Benchmark for C10H20I8S4 (P-1)

Volume
- calculated, r²SCAN+rVV10: 16.15 Å³/atom
- experiment: 16.38 Å³/atom (150 K, diffraction)